Simulation summary

Q: What does PET-MAD-S 1.6 (machine-learned potential) give for HfTa4C5 (space group C2/m)?
A: The volume is 11.3 Å³ per atom.

Q: What does MACE-MPA-0+D3(BJ) (machine-learned potential) give for rock salt AgCl (space group #225) (-1.5% axial strain in the [110] direction)?
A: The volume is 21.1 Å³ per atom.
Measurements on unstrained AgCl (Fm-3m) find a volume of 21.33 Å³/atom (diffraction).

Task: estimate the LDA result for InGa5As5Sb (space group #156) (-1.2% biaxial strain parallel to (0001)).
Answer: volume 23.5 Å³ per atom

Task: estimate the SevenNet-l3i5 (machine-learned potential) result for AgTa3O8 (space group #59).
Answer: volume 14.7 Å³ per atom

Task: estimate the MACE-MPA-0 (machine-learned potential) result for LaYAl2O6 (space group #44) (+0.5% biaxial strain parallel to (001)).
Answer: volume 10.9 Å³ per atom

Q: What does PBE give for hexagonal close-packed Rh?
A: The volume is 14.2 Å³ per atom.
As measured, Rh (Fm-3m) has a volume of 13.75 Å³/atom (diffraction).

Q: What does PBE give for Mn7Ni8Sn (space group #166)?
A: The volume is 12.8 Å³ per atom.

Q: What does PBEsol give for AgCoAsCl (space group R3m)?
A: The volume is 16.9 Å³ per atom.

Q: What does PET-MAD-S 1.6+D3(BJ) (machine-learned potential) give for SiO2 (space group #141)?
A: The volume is 8.4 Å³ per atom.
Experiment gives SiO2 (P3221) a volume of 12.56 Å³/atom (diffraction).

Q: What does CHGNet 0.3.0 (machine-learned potential) give for rhombohedral ScCuO2?
A: The volume is 13.0 Å³ per atom.
When it is measured, the volume is 12.75 Å³/atom (diffraction).

Q: What does PBE+D3(BJ) give for ordered AlP0.5Sb0.5 (space group #160) (P = 2 GPa)?
A: The volume is 23.7 Å³ per atom.

Task: estimate the LDA result for InGaSeTe (space group R3m) (-1% biaxial strain in the (0001) plane).
Answer: volume 28.5 Å³ per atom

Task: estimate the PET-MAD-S 1.6 (machine-learned potential) result for Ti4AgCu3 (space group #38) (-1% biaxial strain parallel to (001)).
Answer: volume 14.7 Å³ per atom

Task: estimate the PET-OMAD-S (machine-learned potential) result for Sr5As3H (space group P63/mcm).
Answer: volume 26.5 Å³ per atom
Experimentally, it has a volume of 27.93 Å³/atom (diffraction).

Task: estimate the r²SCAN result for Mn4Al11 (space group P-1) (+3.6% biaxial strain in the (100) plane) (remark: doubtful).
Answer: volume 15.0 Å³ per atom
In the lab, unstrained Mn4Al11 (P-1) shows a volume of 14.45 Å³/atom (diffraction).

Task: estimate the LDA result for Pb2CuO2Cl2 (space group #139).
Answer: volume 17.2 Å³ per atom

Q: What does MACE-MPA-0 (machine-learned potential) give for Ba2SrTi3O9 (space group #65) (+1% biaxial strain parallel to (001))?
A: The volume is 13.0 Å³ per atom.

Task: estimate the PBEsol result for Li2NbBiO6 (space group R3) (R3 order with 50% unlike pairs).
Answer: volume 11.9 Å³ per atom

Task: estimate the PBEsol result for Rb3Ca2Cl7 (space group #139).
Answer: volume 31.5 Å³ per atom

Q: What does r²SCAN give for ordered Al1.5Ga0.5O3 (space group #8) (+3% biaxial strain parallel to (010))?
A: The volume is 10.1 Å³ per atom.

Q: What does PBEsol give for LaBiRu2O6 (space group #155)?
A: The volume is 12.0 Å³ per atom.

Q: What does TPSS give for Au3In (space group #225)?
A: The volume is 18.4 Å³ per atom.
In experiments on Au3In (Pmmn), the volume is 17.98 Å³/atom (diffraction).

Q: What does r²SCAN give for V3GeN (space group #63) (P = 5 GPa)?
A: The volume is 11.5 Å³ per atom.

Q: What does MACE-MPA-0 (machine-learned potential) give for HfZrTi2O8 (space group #6)?
A: The volume is 11.2 Å³ per atom.

Q: What does PET-OMAD-S (machine-learned potential) give for NbW3O8 (space group #65) (+4.5% axial strain in the [001] direction) (remark: doubtful: the cells may differ in a second way, such as a distortion that only some of them made, so their differences needn't come from the stated change)?
A: The volume is 11.4 Å³ per atom.

Task: estimate the PET-OMat-S (machine-learned potential) result for cubic perovskite PbSnO3.
Answer: volume 14.1 Å³ per atom
Experimentally, PbSnO3 (Fd-3m) has a volume of 15.39 Å³/atom (diffraction).

Q: What does PET-OMat-S+D3(BJ) (machine-learned potential) give for HfZr2TiO8 (space group #111)?
A: The volume is 10.9 Å³ per atom.

Task: estimate the PBE result for B19 TiPd (+1.5% axial strain in the [010] direction).
Answer: volume 15.8 Å³ per atom
When unstrained TiPd (Pm-3m) is measured, the volume is 16.08 Å³/atom (diffraction).

Task: estimate the PBE result for NaLaZr2O6 (space group #25) (P = 9 GPa).
Answer: volume 13.5 Å³ per atom

Task: estimate the PBE+U result for NiRhF5 (space group #63).
Answer: volume 13.4 Å³ per atom

Q: What does PET-MAD-S 1.6 (machine-learned potential) give for Pb3STe2 (space group #139) (-1.2% axial strain in the [001] direction)?
A: The volume is 32.1 Å³ per atom.

Task: estimate the PET-MAD-S 1.6 (machine-learned potential) result for HfWO4 (space group #123).
Answer: volume 10.3 Å³ per atom